How well do first-principles methods describe ThCr2Ge2 (I4/mmm)?

Lattice constant c
- calculated, GGA-PBEsol: 10.6 Å
- expt.: 10.83 Å (powder X-ray diffraction)

Lattice constant a
- calculated, GGA-PBEsol: 4.094 Å
- expt.: 4.11 Å (ThCr2Si2 type)